First-principles data

1. tungsten trioxide (space group Pbcn, orthorhombic): GGA-PBEsol E$_{form}$ -2.21 eV/atom [experimental value: WO3 (yellow, P21/c): formation enthalpy = -840 kJ/mol (298 K)]
2. CoIr$_4$Ru$_4$ (space group I4/mmm, tetragonal): PET-OMat-S (machine-learned potential) E$_{form}$ 0.01 eV/atom
3. BaIrO$_4$ (space group C2/c, monoclinic): vdW-DF-C09 (remark: doubtful: it includes the strain energy of another functional's geometry) E$_{form}$ -1.70 eV/atom
4. AlFH$_5$Lu (space group I4mm, tetragonal): GGA-PBEsol E$_{form}$ -0.70 eV/atom
5. Nb$_3$O$_{14}$SbSr$_4$ (space group Cm, monoclinic): LAK (remark: doubtful: it includes the strain energy of another functional's geometry) E$_{form}$ -2.97 eV/atom
6. ordered Ta$_{0.25}$Nb$_{0.75}$Zn (space group I4mm, tetragonal): r2SCAN+D3(BJ)+SOC E$_{form}$ 0.13 eV/atom
7. cesium lead iodide (space group Cmcm, orthorhombic): r2SCAN meta-GGA E$_{form}$ -1.34 eV/atom [experimental value: CsPbI3 (Pnma): formation enthalpy = -538.9 kJ/mol (solution calorimetry in DMSO)]
8. Mo$_2$Ni$_{11}$PdZn$_2$ (space group I4/mmm, tetragonal): BEEF-vdW E$_{form}$ -0.10 eV/atom
9. ordered BaIn$_{2.5}$Ga$_{1.5}$ (space group P-4m2, tetragonal): GGA-PBEsol E$_{form}$ -0.42 eV/atom
10. double perovskite AgAuCl$_6$Cs$_2$ (space group I4/mmm, tetragonal): AM05 (remark: doubtful: it includes the strain energy of another functional's geometry) E$_{form}$ -1.06 eV/atom
11. In$_2$S$_5$ (space group C2/m, monoclinic): rev-vdW-DF2 E$_{form}$ -0.33 eV/atom
12. AuO$_3$Ra$_2$ (space group Immm, orthorhombic): GGA-PBEsol E$_{form}$ -1.78 eV/atom
13. Mg6STe4Se (space group C2): PET-OMat-S (machine-learned potential) E$_{form}$ -0.95 eV/atom
14. NbMo4 (space group Fmmm): HSE06 hybrid DFT (remark: doubtful: it includes the strain energy of another functional's geometry) E$_{form}$ -0.04 eV/atom
15. Mo$_3$Si$_4$Zr$_2$ (space group P2$_1$/c, monoclinic): r2SCAN+SOC (remark: doubtful: it includes the strain energy of another functional's geometry) E$_{form}$ -0.72 eV/atom
16. GaNbZr (space group I4/mmm, tetragonal): SevenNet-0 (machine-learned potential) E$_{form}$ -0.38 eV/atom
17. AsO$_8$VY$_2$ (space group I-4m2, tetragonal): DFT-LDA E$_{form}$ -2.97 eV/atom
18. ZrTiB4 (space group P6/mmm): r2SCAN+D3(BJ) E$_{form}$ -1.11 eV/atom
19. As$_6$Cs$_2$Na$_{15}$Rb (space group P31m, trigonal): r2SCAN meta-GGA E$_{form}$ -0.50 eV/atom
20. TlAlPo2 (space group I4/mcm): HSE06 hybrid DFT E$_{form}$ -0.40 eV/atom
21. Co$_5$Se$_8$ (space group F-43m, cubic): r2SCAN+rVV10 E$_{form}$ -0.31 eV/atom
22. Li2PtBr6 (space group P-31m), sheet, 1 layer: rVV10 E$_{form}$ -1.08 eV/atom
23. alpha-strontium metasilicate: r2SCAN+D3(BJ)-ATM (remark: doubtful: it includes the strain energy of another functional's geometry) E$_{form}$ -3.30 eV/atom [experimental value: formation enthalpy = -1633.9 kJ/mol (298 K)]
24. Ca$_2$Cu$_9$Sr (space group C2/m, monoclinic): HSE06 hybrid DFT (remark: doubtful: it includes the strain energy of another functional's geometry) E$_{form}$ -0.05 eV/atom
25. InSnZr (space group Cmcm, orthorhombic): r2SCAN meta-GGA E$_{form}$ -0.42 eV/atom
26. AsAuCs$_5$P (space group R3m, rhombohedral): HSE06 hybrid DFT E$_{form}$ -0.38 eV/atom
27. CoMo$_5$Ta$_6$ (space group Immm, orthorhombic): MACE-MPA-0 (machine-learned potential) E$_{form}$ -0.19 eV/atom
28. Bi$_4$P$_4$STe$_3$ (space group Pm, monoclinic): HSE06 hybrid DFT (remark: doubtful: it includes the strain energy of another functional's geometry) E$_{form}$ 0.07 eV/atom
29. Au$_6$CrPd$_5$ (space group Immm, orthorhombic): GGA-PBEsol (remark: not the ground state) E$_{form}$ -0.06 eV/atom
30. AgBiPd$_6$ (space group P4/mmm, tetragonal): HSE06 hybrid DFT E$_{form}$ -0.29 eV/atom
31. Nb$_2$Te$_6$Zr (space group C2/m, monoclinic), 2D sheet, 1 layer: DFT-LDA (remark: doubtful: it includes the strain energy of another functional's geometry) E$_{form}$ -0.47 eV/atom
32. Ba$_4$NP$_7$Ti$_4$ (space group I-42m, tetragonal): HSE06 hybrid DFT (remark: doubtful: it includes the strain energy of another functional's geometry) E$_{form}$ -1.17 eV/atom